r²SCAN+rVV10 predicts that rhombohedral Ag2ReCl6 (silver hexachlororhenate(IV)) (#148) has a largest atomic moment of 1.77 μB, a magnetisation of 0.00 T and a lead of parallel spins over the best other order of -21 meV per magnetic atom.
DFT (r2SCAN) gives tetragonal VF3 (vanadium trifluoride) (#136) a largest atomic moment of 1.50 μB, a magnetisation of 0.00 T and a lead of parallel spins over the best other order of -49 meV per magnetic atom.
DFT (r2SCAN) predicts that cubic Y12Ni7 (#204) has a largest atomic moment of 0.19 μB, a magnetisation of 0.11 T, a size of the spin polarisation at Fermi level of 15 % and a lead of parallel spins over the best other order of 57 meV per magnetic atom.
r²SCAN+U gives orthorhombic MnO(OH) (manganese(III) oxide hydroxide) (#31) a largest atomic moment of 3.32 μB, a magnetisation of 0.00 T and a lead of parallel spins over the best other order of -33 meV per magnetic atom.
DFT (r2SCAN) gives rhombohedral TiFe6Si3 (#160) (remark: the magnetic order is undecided) a largest atomic moment of 2.83 μB, a magnetisation of 0.00 T, a size of the spin polarisation at Fermi level of 0.0 % and a lead of parallel spins over the best other order of -1.8 meV per magnetic atom.
r²SCAN+U predicts that rhombohedral MnZrCl6 (#148) has a largest atomic moment of 4.50 μB, a magnetisation of 0.00 T and a lead of parallel spins over the best other order of -2 meV per magnetic atom.
r²SCAN+U gives orthorhombic Sr3Cr2O5 (#71) a largest atomic moment of 2.80 μB, a magnetisation of 0.00 T and a lead of parallel spins over the best other order of -237 meV per magnetic atom.
r²SCAN+rVV10 gives monoclinic Ni5V2O10F2 (#5) (remark: the magnetic order is undecided) a largest atomic moment of 1.63 μB, a magnetisation of 0.12 T and a lead of parallel spins over the best other order of -18 meV per magnetic atom.
r²SCAN+U predicts that tetragonal Ba2FeTaO6 (barium iron tantalate) (#123) has a largest atomic moment of 3.78 μB, a magnetisation of 0.00 T and a lead of parallel spins over the best other order of -277 meV per magnetic atom.
r²SCAN+U predicts that tetragonal MnO2 (manganese(IV) oxide) (#87) has a largest atomic moment of 2.59 μB, a magnetisation of 0.00 T and a lead of parallel spins over the best other order of -21 meV per magnetic atom. In experiments on MnO2 (P42/mnm), the ordered moment is 2.34 μB (for Mn).
r²SCAN+U+rVV10 gives ZnMn3O2Cl4 (C2) a largest atomic moment of 4.15 μB, a magnetisation of 0.00 T and a lead of parallel spins over the best other order of -50.1 meV per magnetic atom.
DFT (r2SCAN) predicts that orthorhombic CaO6 (#70) has a largest atomic moment of 0.31 μB, a magnetisation of 0.00 T and a lead of parallel spins over the best other order of -1.5 meV per magnetic atom.
rev-vdW-DF2 gives trigonal TiSCl (#164) (remark: the magnetic order is undecided) a largest atomic moment of 0.59 μB, a magnetisation of 0.17 T, a size of the spin polarisation at Fermi level of 44 % and a lead of parallel spins over the best other order of 0.0 meV per magnetic atom.
r²SCAN+U predicts that monoclinic LiCo2CrO4 (#12) has a largest atomic moment of 2.59 μB, a magnetisation of 1.43 T and a lead of parallel spins over the best other order of 7.3 meV per magnetic atom.
DFT (r2SCAN) gives monoclinic LiCu4FeO8 (#10) a largest atomic moment of 3.22 μB, a magnetisation of 0.00 T and a lead of parallel spins over the best other order of -25 meV per magnetic atom.
r²SCAN+U+rVV10 predicts that orthorhombic Mn2SnBr6 (#58) has a largest atomic moment of 4.55 μB, a magnetisation of 0.00 T and a lead of parallel spins over the best other order of -15 meV per magnetic atom.
r²SCAN+U gives monoclinic Pb2VMoO6 (#14) a largest atomic moment of 1.02 μB, a magnetisation of 0.00 T and a lead of parallel spins over the best other order of -46 meV per magnetic atom.
r²SCAN+U predicts that perovskite TlCoF3 has a largest atomic moment of 2.65 μB, a magnetisation of 0.00 T and a lead of parallel spins over the best other order of -36 meV per magnetic atom.
DFT (r2SCAN) gives cubic LaMnO3 (lanthanum manganese oxide) (#221) a largest atomic moment of 3.33 μB, a magnetisation of 0.79 T and a size of the spin polarisation at Fermi level of 100 %. In the lab, LaMnO3 (perovskite, Pnma) shows an ordered moment of 3.9 μB (for Mn).
DFT (r2SCAN) predicts that hexagonal UTa2B6 (#191) has a largest atomic moment of 1.01 μB, a magnetisation of 0.15 T, a size of the spin polarisation at Fermi level of 28 % and a lead of parallel spins over the best other order of 7 meV per magnetic atom.
r²SCAN+rVV10 predicts that rhombohedral Rb2HgNiCl6 (#166) has a largest atomic moment of 1.61 μB, a magnetisation of 0.00 T and a lead of parallel spins over the best other order of -17 meV per magnetic atom.
r²SCAN+U gives orthorhombic Li2FeO3 (#43) a largest atomic moment of 3.94 μB, a magnetisation of 0.00 T and a lead of parallel spins over the best other order of -9 meV per magnetic atom.
DFT (r2SCAN) predicts that Ca6GaSiN2 (P4/mmm) has a largest atomic moment of 0.73 μB, a magnetisation of 0.00 T, a size of the spin polarisation at Fermi level of 0.0 % and a lead of parallel spins over the best other order of -77.7 meV per magnetic atom.
DFT (r2SCAN) predicts that orthorhombic K2CuPtO4 (#65) has a largest atomic moment of 0.50 μB, a magnetisation of 0.00 T and a lead of parallel spins over the best other order of -98 meV per magnetic atom.